Calculated properties

According to LAK, ZrV3Mo2Ge4 in Amm2 (remark: doubtful: it includes the strain energy of another functional's geometry) has a ΔH_f of -0.23 eV per atom.
At the r2SCAN level, tetragonal Cu1 Np1 O1 P1 in P4/nmm shows a ΔH_f of -1.84 eV per atom.
According to PET-OMat-S (machine-learned potential), orthorhombic B1 Pd2 in Pnnm has a ΔH_f of -0.28 eV per atom.
At the r2SCAN level, orthorhombic H8 Mg4 Pd1 Pt1 in Cmmm shows a ΔH_f of -0.29 eV per atom.
According to BLYP, La3RhO7 in Cmcm (remark: doubtful: it includes the strain energy of another functional's geometry) has a ΔH_f of -2.81 eV per atom.
According to r2SCAN+D3(BJ), tetragonal F4 K2 Zn1 in I4/mmm has a ΔH_f of -2.90 eV per atom.
At the HSE06 level, tetragonal Hf4 P5 in I4/m (remark: doubtful: it includes the strain energy of another functional's geometry) shows a ΔH_f of -1.21 eV per atom.
At the r2SCAN level, tetragonal Co3 Fe1 Ta4 V4 in P422 shows a ΔH_f of -0.02 eV per atom.
At the SevenNet-0 (machine-learned potential) level, Co8Si in I4/mmm shows a ΔH_f of -0.12 eV per atom.
At the PBEsol level, tetragonal Ca1 H4 K1 Rb1 in I4mm shows a ΔH_f of -0.35 eV per atom.
According to BEEF-vdW, tetragonal Pd2 Zn2 Zr1 in P4/mbm (remark: doubtful: it includes the strain energy of another functional's geometry) has a ΔH_f of -0.45 eV per atom.
According to PBEsol, NiB in Pnma has a ΔH_f of -0.30 eV per atom. In experiments on NiB (Cmcm), the formation enthalpy is -46 kJ/mol (quoted from thermochemical reference data).
According to HSE06, trigonal Ag7 Pd2 in P-31m (remark: doubtful: it includes the strain energy of another functional's geometry) has a ΔH_f of -0.07 eV per atom.
According to r2SCAN+D3(BJ)+SOC, orthorhombic ordered W0.5Mo0.5Ge0.5Si1.5 in Cmcm has a ΔH_f of -0.32 eV per atom.
According to PBEsol, CsBr3 in Pnma has a ΔH_f of -1.15 eV per atom. When it is measured, the formation enthalpy is -432.6 kJ/mol (298.15 K, National Bureau of Standards evaluation of measurements).
According to PBEsol, orthorhombic Mo1 Ta1 W2 in Imm2 has a ΔH_f of -0.10 eV per atom.